Simulation summary

rhombohedral LiCa$_{3}$OsO$_{6}$ (R$\bar{3}$c, no. 167) by r2SCAN → magnetic moment 0.00 μB/atom
Sm2Pt9Al14 (I4/mmm) by PBEsol → heat of formation -0.95 eV per atom
rhombohedral ZnMnCrTe$_{3}$ (R3m, no. 160) by r2SCAN+rVV10 → magnetic moment 0.18 μB/atom
Tc3Mn3Sn2 (Amm2) by r2SCAN → heat of formation 0.05 eV per atom
monoclinic SrC$_{2}$ (strontium carbide) (C2/m, no. 12) by r2SCAN+rVV10 → heat of formation -0.14 eV per atom [observed: SrC2 (I4/mmm): formation enthalpy = -18 kcal/mol (298 K)]
Lu2Zr2O7 (Amm2) by DD-r2SCANH with spin-orbit coupling → calculated bandgap energy 5.61 eV
tetragonal Mn$_{2}$ZnC (P4/nmm, no. 129) by r2SCAN → V/N 11.6 Å^3/atom
orthorhombic Sr$_{2}$MoO$_{5}$ (Pnma, no. 62) by r2SCAN → V/N 15.1 Å^3/atom
orthorhombic LiMnSi$_{2}$B$_{12}$ (Pnma, no. 62) by r2SCAN → max. atomic moment 3.61 μ_B, magnetisation μ$_{0M}$ 0.33 T, abs(P(E$_{F}$)) 82 %, energetic preference for ferromagnetism over the lowest-lying alternative ordering 38 meV per magnetic atom
CoNi (Fd-3m) by r2SCAN → heat of formation 0.02 eV per atom
Ge3N4 (Cmcm), (001) surface by r2SCAN → IP 6.22 eV
NiIrO4 (P-421m) by a test of r2SCAN+U's magnetic order (no splitting calculated) (remark: not an altermagnet) → mean altermagnetic spin-splitting energy calculated with the HSE06 hybrid functional 0.000 eV
triclinic Ag$_{4}$RuO$_{5}$ (P$\bar{1}$, no. 2) by r2SCAN → heat of formation -0.48 eV per atom
triclinic CrSn$_{3}$P$_{4}$ (P$\bar{1}$, no. 2) by the learned potential PET-OMATPES, at its own relaxed structure and not DFT's → MLIP-relaxed volume 20.75 Å^3/atom, formation energy from a machine learning potential at its own optimized geometries -0.105 eV per atom, formation energy with respect to competing phases, with relaxations and energies from the same ML interatomic potential 109 meV per atom
Ag3NSeO3 (R3c) by HSE06 → V/N 15.7 Å^3/atom
orthorhombic Ge$_{2}$TeS$_{6}$ (Cmmm, no. 65) by r2SCAN+rVV10 → magnetic moment 0.00 μB/atom
FeCo2Al4 (R-3m) by r2SCAN → max. atomic moment 2.31 μ_B, magnetisation μ$_{0M}$ 0.33 T, abs(P(E$_{F}$)) 54 %, energetic preference for ferromagnetism over the lowest-lying alternative ordering 11.6 meV per magnetic atom
rhombohedral Bi$_{2}$HgB$_{8}$N$_{8}$ (R$\bar{3}$m, no. 166) by vdW-DF3-opt2 → V/N 13.7 Å^3/atom
hexagonal LaCo$_{2}$Cu$_{3}$ (P6/mmm, no. 191) by r2SCAN → V/N 14.9 Å^3/atom
monoclinic Fe$_{3}$NS$_{2}$ (C2, no. 5) by r2SCAN → heat of formation -0.36 eV per atom
orthorhombic TaB (tantalum monoboride) (Cmcm, no. 63), no spin by r2SCAN → volumetric mass density 14.18 g cm⁻³, crystal binding energy relative to isolated atoms 7.96 eV per atom, DOS at E$_{F}$ 0.204 per eV per atom [observed: TaB (orthorhombic, Cmcm): density = 14.29 g/cm³ (X-ray density)]
orthorhombic SiNH (Pmn2$_{1}$, no. 31), no spin by r2SCAN+rVV10 → heat of formation -0.75 eV per atom
tetragonal CaMo$_{2}$O$_{4}$ (I$\bar{4}$m2, no. 119) by HSE06 → calculated bandgap energy 2.18 eV
CaMgCu4 (F-43m), (210) surface by r2SCAN → surface energy σ 1.20 J/m^2
FeNi2Au (Cmcm) by r2SCAN → abs(P(E$_{F}$)) 48 %
Mn3InAl5 (P4/nmm) by r2SCAN → volumetric mass density 4.94 g cm⁻³, decomposition energy ΔE$_{d}$ (compound minus competing phases) 32 meV per atom, crystal binding energy relative to isolated atoms 3.56 eV per atom, DOS at E$_{F}$ 0.34 per eV per atom
orthorhombic CaMo$_{4}$Au$_{2}$ (Pmma, no. 51) by r2SCAN → volumetric mass density 10.62 g cm⁻³, decomposition energy ΔE$_{d}$ (compound minus competing phases) 207 meV per atom, crystal binding energy relative to isolated atoms 4.61 eV per atom, DOS at E$_{F}$ 0.64 per eV per atom
Ca5As3 (P63/mcm) by r2SCAN+rVV10 → heat of formation -1.33 eV per atom
monoclinic Nb$_{12}$O$_{29}$ (C2/m, no. 12) by r2SCAN → V/N 14.1 Å^3/atom [observed: volume = 13.96 Å³/atom (diffraction)]
tetragonal TiVMnC (I4mm, no. 107), double counting: fixed, bands: r2scan, kelvin: 600 by r2SCAN+DMFT at 600 K with a fixed double counting, paramagnetic → charge gap of the paramagnetic DMFT solution 0.0 eV, DMFT mass enhancement 1.20, DMFT Sommerfeld coefficient per mole of formula units 2.1 mJ/(mol K²), largest long-lived local moment along one axis in paramagnetic DMFT 0.08 μ_B, highest DMFT-calculated instantaneous local moment along the quantization axis 1.83 μ_B
monoclinic CdZnSn$_{2}$Sb$_{4}$ (P2$_{1}$, no. 4) by r2SCAN+rVV10 → V/N 28.3 Å^3/atom
cubic VRhBi (F$\bar{4}$3m, no. 216) by r2SCAN+rVV10 → heat of formation -0.12 eV per atom